rock-salt InN in Fm-3m by PET-OMAD-S (machine-learned potential) -> volume 12.6 A^3/atom; vs observed: InN (P63mc): volume 15.39 Å³/atom (diffraction)
ZnBaRb₂F₆ in P4/mmm by LDA -> volume 19.0 A^3/atom
γ-CuBr in F-43m, +1% biaxial strain in the (111) plane by PBEsol (remark: without LO-TO splitting) -> highest-frequency Γ mode without LO–TO splitting 144 cm⁻¹; vs observed: unstrained CuBr (F-43m): highest zone-centre phonon 138 cm⁻¹ (single crystal, 80 K, Raman)
Al3P2As in P3m1, -3.6% biaxial strain in the (0001) plane, other dimensions held by PBEsol -> static dielectric constant ε0 10.5
chalcopyrite magnesium silicon arsenide in I-42d by r²SCAN+D3(BJ) -> direction-averaged hole mass mh (harmonic mean) 0.263 m0, VRH shear modulus G 32.34 GPa, E_Hill 83.85 GPa, elastic stiffness coefficient c11 109.8 GPa, elastic stiffness coefficient c12 48.63 GPa
scandium orthoniobate (ScNbO₄) in P-4m2 by SevenNet-0+D3(BJ) (machine-learned potential) -> formation energy from the elements -2.97 eV per atom
PbSiC₂ in P3m1 by PBEsol -> mass per unit volume 7.685 g cm⁻³, mean nearest-neighbour distance 2.001 Å, cell parameter a 3.385 Å, lattice constant c 11.29 Å, average distance from the Pb site to its 4 nearest neighbors 2.196 Å
ZrSnSi₂O₈ in P3m1 by rigid-ion Morse (force field) -> wavenumber of the lowest-lying optical phonon at the Brillouin zone centre (negative if imaginary) -227.8 cm⁻¹
Mn₅Sr₂Ba₃O₁₅ in P-3m1 by r2SCAN -> net magnetization 0.12 μB per atom
h-magnesium monoxide by r2SCAN -> total energy with respect to the NaCl-type structure 62.09 meV/atom
SnGeTi2O8 in Pmmm by PBE -> direction-averaged hole mass mh (harmonic mean) 1.655 m0
Cd₂AgAu in Fm-3m, constrained to the AuAgZn₂ lattice by MACE-MPA-0 (machine-learned potential) (remark: without LO-TO splitting) -> highest-frequency Γ mode without LO–TO splitting 192 cm⁻¹
AlCu₂Ni in P2/m by PBEsol -> formation energy from the elements -0.25 eV per atom
NiMn₃Sb₃As₅ in Pm by PET-OMat-S (machine-learned potential) (remark: not the ground state) -> volume 17.8 A^3/atom
Fe3GaC in Pm-3m by PET-OMat-S (machine-learned potential) -> longitudinal wave velocity of the polycrystalline aggregate 6.705 km s⁻¹, vt (polycrystal) 3.840 km s⁻¹, θD from the mean sound velocity 580.9 K
AgHf₂ in I4/mmm, pressurized to 1.5 GPa by PBEsol (remark: without LO-TO splitting) -> highest-frequency Γ mode without LO–TO splitting 164 cm⁻¹